[r²SCAN] Ac₃Bi₂Sb (P4/nmm, No. 129): crystal density = 8.34 g/cm^3, decomposition energy (negative if stable) = 1 meV/atom, atomization energy per atom = 4.32 eV/atom, DOS(E_F) = 0.021 per eV per atom
[GGA-PBE] CrTa₂O₆ (Immm, No. 71): maximum atomic magnetic moment μ_max = 3.00 μB, magnetization = 0.00 T, energy of the lowest non-ferromagnetic order relative to the ferromagnetic state = -12 meV per magnetic atom
[r²SCAN] MnFeVO₄ (Imma, No. 74): maximum atomic magnetic moment μ_max = 3.83 μB, magnetization = 0.31 T, magnitude of the spin polarization at the Fermi level = 100 %, energy of the lowest non-ferromagnetic order relative to the ferromagnetic state = -238 meV per magnetic atom
[r²SCAN] GdAl3 (Pm-3m): G = 71 GPa, Young's modulus = 165 GPa
[r2SCAN+rVV10] Cs₂PtI₅ (P4/mmm, No. 123): crystal density = 5.13 g/cm^3, decomposition energy (negative if stable) = 38 meV/atom, atomization energy per atom = 2.87 eV/atom
[HSE] Li₂PdS₂ (Cmc2₁, No. 36): theoretical E_g = 1.73 eV
[GGA-PBE] FeRhF6 (R-3): average volume per atom = 13.2 Å^3/atom
[r²SCAN] KCrTe (P4/nmm, No. 129): maximum atomic magnetic moment μ_max = 4.04 μB, magnetization = 0.00 T, energy of the lowest non-ferromagnetic order relative to the ferromagnetic state = -283 meV per magnetic atom
[r2SCANh] BaZn(CO3)2 (R-3c): average volume per atom = 12.3 Å^3/atom
[optB86b-vdW] RbSrBr₃ (Cmcm, No. 63): crystal density = 3.79 g/cm^3, decomposition energy (negative if stable) = 17 meV/atom
[r²SCAN] La₃Os₂O₁₀ (C2/m, No. 12): net spin moment = 0.00 μB/atom
[r²SCAN] Fe₂NiBe₄Si₂ (I4/mmm, No. 139): crystal density = 5.19 g/cm^3, decomposition energy (negative if stable) = 98 meV/atom, atomization energy per atom = 4.48 eV/atom, DOS(E_F) = 0.27 per eV per atom
[r²SCAN] FeB-type hafnium monosilicide (Pnma, No. 62): average volume per atom = 16.9 Å^3/atom; vs experimental value: volume 16.97 Å³/atom (diffraction)
[PBEsol+DMFT at 600 K] Mn₂O(CO₃) (Cc, No. 9), double counting: following, kelvin: 600: magnetic-ion PDOS normalized to the total DOS at the poorer DMFT gap edge (0 when the gap is absent or determined by a wide band) = 9 %
[r²SCAN] sapphire (alumina): crystal density = 3.99 g/cm^3, decomposition energy (negative if stable) = -314 meV/atom, atomization energy per atom = 6.45 eV/atom; vs experimental value: density 3.97 g/cm³ (α (corundum), 298 K), cohesive energy 6.342 eV per atom (hexagonal, 0 K)
[r2SCAN+rVV10] VBrCl (Pc, No. 7): net spin moment = 0.00 μB/atom
[GGA-PBE] V3Si (P63/mmc): net spin moment = 0.17 μB/atom
[r²SCAN] LiLa₂AuO₆ (P2₁/c, No. 14): theoretical direct gap E_g^dir = 2.38 eV
[r2SCAN+U+rVV10] K2PtCl6-type Rb₂MoBr₆: enthalpy of formation = -1.33 eV/atom
[r²SCAN] SrPd₂Al₂ (I4/mmm, No. 139): enthalpy of formation = -0.72 eV/atom
[r²SCAN] Mn₃Fe₈AlS₁₆ (P2/m, No. 10): average volume per atom = 17.8 Å^3/atom
[r2SCAN+U] Na₃Cr₃Ti₂O₁₀ (Cm, No. 8): net spin moment = 0.00 μB/atom
[LAK] RbP (P212121): net spin moment = 0.00 μB/atom
[r²SCAN] NaTe (P6₃/mmc, No. 194): enthalpy of formation = -0.84 eV/atom; vs experimental value: NaTe (phase not stated): formation enthalpy -41.4 kcal/mol (298 K)